Computed values

SevenNet-l3i5 (machine-learned potential) predicts that AuScO2 (#166) has an incompressibility of 132 GPa. PBE+U predicts that KCo2F5 (#74) has a net magnetization of 0.00 μB/atom. AM05 predicts that AgCd2InSe4 (#121) has a lowest optical phonon frequency at Γ (imaginary shown as negative) of 35.50 cm⁻¹. optB88-vdW gives Mg2ZnHgSSe3 (Pm) (at 4 GPa) a calculated energy band gap of 1.22 eV. SevenNet-0+D3(BJ) (machine-learned potential) gives Ga6Te2Se3S (#156) a shear modulus (VRH average) of 13.17 GPa, a polycrystalline Young's modulus (Hill) of 33.94 GPa, a second-order elastic constant C11 of 61.50 GPa, a second-order elastic constant C12 of 23.56 GPa, a second-order elastic constant C13 of 11.81 GPa and a second-order elastic constant C33 of 35.93 GPa. DFT (LDA) gives RbSbF4 (C2) (remark: doubtful: it includes the strain energy of another functional's geometry) an E_f of -2.71 eV atom⁻¹. DFT (LDA) gives Al3GaGe4Se4 (#166) an E_f of -0.44 eV atom⁻¹. BEEF-vdW predicts that TaCo3 (#166) has an average volume per atom of 12.1 Å3/atom. Measurements on TaCo3 (R-3m) find a volume of 12.21 Å³/atom (diffraction). DFT-PBEsol predicts that Ba4O3 (#166) (pressure: 1 GPa) has an average volume per atom of 24.6 Å3/atom. DFT-PBEsol predicts that Cd4HgS4Te (#8) ((001)-plane biaxial strain: -0.8%) has an average volume per atom of 26.4 Å3/atom. DFT-PBEsol predicts that AgAu2InSb2 (#115) has a lowest optical phonon frequency at Γ (imaginary shown as negative) of 19.91 cm⁻¹. PBEsol+D3 gives CdHgZn3Se5 (#44) ((001)-plane biaxial strain: +2%) a hole effective mass (harmonic mean over directions) of 0.151 m_0.